Simulation summary

WCu4O5 (space group P4_2/mnm, No. 136) by r2SCAN -> volume per atom 13.2 Å^3/atom
CoNiYO4 (space group P2_1/m, No. 11) by r2SCAN+U -> volume per atom 10.9 Å^3/atom
YH2IO6 (space group P2_1/c, No. 14) by r2SCAN+rVV10 -> volume per atom 11.4 Å^3/atom
Sn2Cr2S5 (space group C2/m, No. 12) by r2SCAN+rVV10 -> volume per atom 22.9 Å^3/atom
Al3CdSb5 (space group P222_1, No. 17) by r2SCAN+rVV10 -> volume per atom 31.9 Å^3/atom
In2SiS5 (space group P2_1/c, No. 14) by r2SCAN+rVV10 -> volume per atom 28.9 Å^3/atom
In2Sn2S5 (space group P21/m) by r2SCAN+rVV10 -> volume per atom 23.8 Å^3/atom
GeSi2Te5 (space group P21/c) by r2SCAN+rVV10 -> volume per atom 33.0 Å^3/atom
argentic oxide (space group C2/m, No. 12) by r2SCAN -> volume per atom 13.3 Å^3/atom [measured: AgO (C2/c): volume = 13.33 Å³/atom (diffraction)]
NbCo2BaN3 (space group P2_1/c, No. 14) by r2SCAN -> volume per atom 14.8 Å^3/atom
Lu2O3 (space group Pnma) by r2SCAN -> volume per atom 13.1 Å^3/atom [measured: Lu2O3 (I213): volume = 13.94 Å³/atom (diffraction)]
Ta2ZnMgNaN5 (space group Cc, No. 9) by HSE06 -> volume per atom 13.8 Å^3/atom
stannite Cu2HgSiTe4 (space group I-42m) by r2SCANh -> volume per atom 27.9 Å^3/atom
GaScO (space group P-3, No. 147) by r2SCAN -> volume per atom 14.1 Å^3/atom
Pd2FeGe3 (space group Pnma, No. 62) by PBEsol -> volume per atom 14.8 Å^3/atom
SnZnBaSe4 (space group P4mm, No. 99) by r2SCAN -> volume per atom 27.6 Å^3/atom
TiGaSbO6 (space group P4_2nm, No. 102) by r2SCAN+rVV10 -> volume per atom 10.6 Å^3/atom
Ba3CS (space group C2, No. 5) by r2SCAN -> volume per atom 40.4 Å^3/atom
ordered Ta0.5Nb0.5Os4 (space group Pm, No. 6) by r2SCAN -> volume per atom 14.8 Å^3/atom
AgPdFe2 (space group I4/mmm, No. 139) by r2SCAN -> volume per atom 14.2 Å^3/atom
Ti6N5 (space group C2/m, No. 12) by r2SCAN -> volume per atom 10.3 Å^3/atom
Fe2CuCa3O7 (space group Pmc2_1, No. 26) by r2SCAN+U -> volume per atom 12.0 Å^3/atom
Al2Sr3As4 (space group C2/c, No. 15) by r2SCAN -> volume per atom 27.0 Å^3/atom
TaTiN3 (space group C2/m, No. 12) by r2SCAN -> volume per atom 13.6 Å^3/atom
MoAl2InO6 (space group P-3m1, No. 164) by r2SCAN -> volume per atom 10.6 Å^3/atom
La2Ge2VN5 (space group C2, No. 5) by r2SCAN -> volume per atom 16.4 Å^3/atom
Au2Mn3Ca (space group P6/mmm, No. 191) by r2SCAN -> volume per atom 19.6 Å^3/atom
gadolinium orthotantalate (space group P2/c, No. 13) by r2SCAN -> volume per atom 12.6 Å^3/atom [measured: volume = 12.61 Å³/atom (diffraction)]
HfNa2GeO5 (space group P2_1/c, No. 14), no spin by r2SCAN -> volume per atom 13.0 Å^3/atom
Cu2PtRuO5 (space group P2/m) by r2SCAN -> volume per atom 11.2 Å^3/atom
ZrTaCo2 (space group Cmcm) by PBEsol -> volume per atom 14.9 Å^3/atom
VInO3 (space group P-1, No. 2) by r2SCAN+U -> volume per atom 11.8 Å^3/atom